| crystal | symmetry | observed | method | result |
|---|---|---|---|---|
| tantalum diselenide | R$\bar{3}$m, rhombohedral | TaSe2 (P63/mmc): plasma energy 0.746 eV (single crystal, along c, polarised reflectivity) | r2SCAN+rVV10 | Drude plasma frequency 4.39 eV; √⟨v_F²⟩ 5.47 ×10⁵ m/s; electrical resistivity times electron MFP 15.0 ×10⁻¹⁶ Ω m²; ω$_p$,min 1.69 eV; plasma frequency along the direction where it is highest 5.24 eV; resistivity–mean free path product along the best axis 10.8 ×10⁻¹⁶ Ω m² |
| ScAgAlSn | Pmmm, orthorhombic | - | DFT-r2SCAN | density of states at the Fermi energy including spin-orbit interaction 0.31 per eV per atom |
| NaIn2PaTe4 | P2/m | - | r2SCAN+rVV10 | average Na Bader charge 0.85 e; average In Bader charge 0.63 e; average Pa Bader charge 1.81 e; average Te Bader charge -0.98 e |
| SrPd$_3$Ge | Imma, orthorhombic | - | DFT-r2SCAN | absolute value of eQV_zz/h at the germanium nucleus 57.1 MHz; max. NQR freq. (Ge) 9.52 MHz |
| TaMo | Cmmm, orthorhombic | - | DFT-r2SCAN | Drude plasma frequency 7.91 eV; √⟨v_F²⟩ 7.55 ×10⁵ m/s; electrical resistivity times electron MFP 6.43 ×10⁻¹⁶ Ω m²; ω$_p$,min 7.58 eV; plasma frequency along the direction where it is highest 8.29 eV; resistivity–mean free path product along the best axis 5.78 ×10⁻¹⁶ Ω m² |
| Ba$_2$Pd$_4$PtBi$_3$ | P$\bar{4}$m2, tetragonal | - | r2SCAN+rVV10 | L* value 75; a* (CIELAB colour) -2; CIELAB b* 16; C* (CIELAB color) 16 |
| Ti$_5$Co | P6$_3$/mmc, hexagonal | - | DFT-r2SCAN | stiffness matrix element C$_{11}$ 206 GPa; stiffness matrix element C$_{12}$ 73.8 GPa; stiffness matrix element C$_{13}$ 94.2 GPa; stiffness matrix element C$_{33}$ 176 GPa; stiffness matrix element C$_{44}$ 45.9 GPa |
| PdSn2 | Fm-3m | - | DFT-r2SCAN | stiffness matrix element C$_{11}$ 124 GPa; stiffness matrix element C$_{12}$ 74.0 GPa; stiffness matrix element C$_{44}$ 24.2 GPa |
| Ti3VMo | C2/m | - | DFT-r2SCAN | Ti 3d PDOS at E$_F$ (states/eV/Ti atom) 1.07; V 3d PDOS at E$_F$ (states/eV/V atom) 0.82; Mo 4d PDOS at E$_F$ (states/eV/Mo atom) 0.64 |
| TaTe$_3$ | Cmcm, orthorhombic | - | r2SCAN+rVV10 | absorptive part of the interband relative permittivity at 3 eV 15; absorptive part of the interband relative permittivity at 5 eV 11 |
| germanium(II) oxide | Imm2, orthorhombic | - | r2SCAN+rVV10 | average Ge Bader charge 1.30 e; average O Bader charge -1.30 e |
| SrZn$_3$ | Pnma, orthorhombic | - | DFT-r2SCAN | bare conduction-electron plasma energy E$_p$ 3.66 eV; minimum unscreened plasma energy over polarizations 3.35 eV; lowest plasmon energy 10.68 eV; −ε$_1$/ε$_2$ at 633 nm 0.87; absorptance averaged over the solar spectrum in the opaque limit 30 %; luminous transmittance of a 10 nm thick film 31 % |
| LaRhPdSbAs | P4/nmm | - | DFT-r2SCAN | absorptive part of the interband relative permittivity at 0.5 eV 50; absorptive part of the interband relative permittivity at 0.75 eV 29; absorptive part of the interband relative permittivity at 1 eV 23; absorptive part of the interband relative permittivity at 1.25 eV 20; absorptive part of the interband relative permittivity at 1.5 eV 13; absorptive part of the interband relative permittivity at 2 eV 10 |
| C$_3$HI$_2$NS | P2$_1$/c, monoclinic | - | r2SCAN+rVV10 | electron DOS mass m$_{de}$ 4.1 m0; effective DOS N$_c$ (T = 300 K) 2.1e+20 per cm³; gap to the next-higher conduction band 0.00 eV; hole effective mass m$_h$* 2.1 m0; hole density-of-states effective mass 3.2 m0; valence-band effective DOS at 300 K 1.4e+20 per cm³ |
| Sr$_2$Pt$_4$SnSi$_3$ | P$\bar{4}$m2, tetragonal | - | DFT-r2SCAN | volume-specific absorption cross-section σ$_{abs}$/V of a small sphere in H₂O (400–700 nm) 29 μm²/μm³; volume-specific absorption cross-section σ$_{abs}$/V of a small sphere in H₂O (700–1350 nm) 5.0 μm²/μm³ |
| ScCo$_3$Si$_7$ | R$\bar{3}$c, rhombohedral | - | DFT-r2SCAN | average Bader volume per Sc atom 10.2 Å^3; average Bader volume per Co atom 13.2 Å^3; average Bader volume per Si atom 12.9 Å^3 |
| V$_3$O$_5$F | Amm2, orthorhombic | - | r2SCAN+U shifted to the HSE06 gap | refractive index along the a axis at 589 nm 2.99; refractive index n along [010] at λ = 589 nm 4.28; refractive index along the c axis at 589 nm 3.15 |
| stannite-type copper magnesium tin selenide | - | - | DFT-r2SCAN | V$_{zz}$ at the Cu nucleus -0.56 ×10²¹ V/m²; η of the EFG at Cu 0.00; absolute value of eQV_zz/h at the copper nucleus 3.00 MHz; max. NQR freq. (Cu) 1.50 MHz; V$_{zz}$ at the Mg nucleus 0.092 ×10²¹ V/m²; η of the EFG at Mg 0.00 |
| CaFeSbO$_5$ | C2/c, monoclinic | - | r2SCAN+U | V$_{zz}$ at the Ca nucleus 5.83 ×10²¹ V/m²; η of the EFG at Ca 0.12; absolute value of eQV_zz/h at the calcium nucleus 5.75 MHz; max. NQR freq. (Ca) 1.23 MHz; V$_{zz}$ at the Fe nucleus 3.89 ×10²¹ V/m²; η of the EFG at Fe 0.77 |
| Ag$_2$MnO$_2$(PO$_4$) | C2/m, monoclinic | - | r2SCAN+U | O 2p PDOS per atom integrated over occupied states 5.0; E$_F$-referenced center of mass of the occupied O 2p partial DOS -3.92 eV |
| Ra$_2$CdRuO$_6$ | Fm$\bar{3}$m, cubic | - | DFT-r2SCAN | density of states at the Fermi energy including spin-orbit interaction 0.50 per eV per atom |
| PbOsCl$_6$ | C2/c, monoclinic | - | DFT-HSE06 | theoretical minimum direct energy gap 1.68 eV |
| YSbTe | P4/nmm, tetragonal | - | r2SCAN+rVV10 | absorptive part of the interband relative permittivity at 3 eV 12; absorptive part of the interband relative permittivity at 5 eV 13 |
| VIr | Cmcm | - | DFT-r2SCAN | modulus of elasticity in shear 137 GPa; modulus of elasticity 355 GPa; negative ratio of transverse to axial strain 0.30; density 14.8 g/cm³; B 294 GPa; elastic anisotropy index Aᵁ 0.28 |
| CsKEu$_2$Bi$_2$ | P4mm, tetragonal | - | r2SCAN+rVV10 shifted to the HSE06 gap | ordinary-ray index of refraction at a wavelength of 589 nm 2.64; refractive index along the c axis at 589 nm 2.63 |
| Rb$_4$PuO$_5$ | I4, tetragonal | - | DFT-r2SCAN | electron DOS mass m$_{de}$ 26 m0; effective DOS N$_c$ (T = 300 K) 3.3e+21 per cm³; gap to the next-higher conduction band in the same spin channel 0.12 eV; hole effective mass m$_h$* 29 m0; hole density-of-states effective mass 21 m0; valence-band effective DOS at 300 K 2.5e+21 per cm³ |
| SrZn2InGa | Imm2 | - | DFT-r2SCAN | modulus of elasticity in shear 36.0 GPa; modulus of elasticity 88.9 GPa; negative ratio of transverse to axial strain 0.23; density 6.12 g/cm³; B 55.2 GPa; elastic anisotropy index Aᵁ 0.25 |
| CuInGa | F$\bar{4}$3m, cubic | - | DFT-r2SCAN | Drude plasma frequency 8.78 eV; √⟨v_F²⟩ 13.2 ×10⁵ m/s; electrical resistivity times electron MFP 8.61 ×10⁻¹⁶ Ω m² |
| AuSn$_5$ | Cmmm, orthorhombic | - | DFT-r2SCAN | average Au Bader charge -0.77 e; average Sn Bader charge 0.15 e |
| SrAl$_2$P$_2$ | P6$_3$/mmc, hexagonal | - | DFT-r2SCAN | distance to the convex hull 52 meV per atom; cohesive energy of the solid 4.01 eV per atom; density 2.96 g/cm³ |
| Ba$_2$PoO | P4/nmm, tetragonal | - | r2SCAN shifted to the HSE06 gap+SOC | ordinary-ray index of refraction at a wavelength of 589 nm 2.68; refractive index along the c axis at 589 nm 2.45 |
| Ti$_2$FeRhSb$_2$ | R3m, rhombohedral | - | DFT-r2SCAN | modulus of elasticity in shear 61.6 GPa; modulus of elasticity 158 GPa; negative ratio of transverse to axial strain 0.29; density 7.48 g/cm³; B 124 GPa; elastic anisotropy index Aᵁ 0.03 |